First-principles data

crystal  symmetry  system  theory  calculated band gap [eV]  observed
chalcopyrite CuAlTe2  -  -  RS-DDH  1.94  band gap 2.06 eV
rhombohedral graphite (C)  R-3m, rhombohedral  at 4.5 GPa  mBJ  0.00  C (diamond, Fd-3m) at ambient pressure: band gap 5.4 eV (0 K)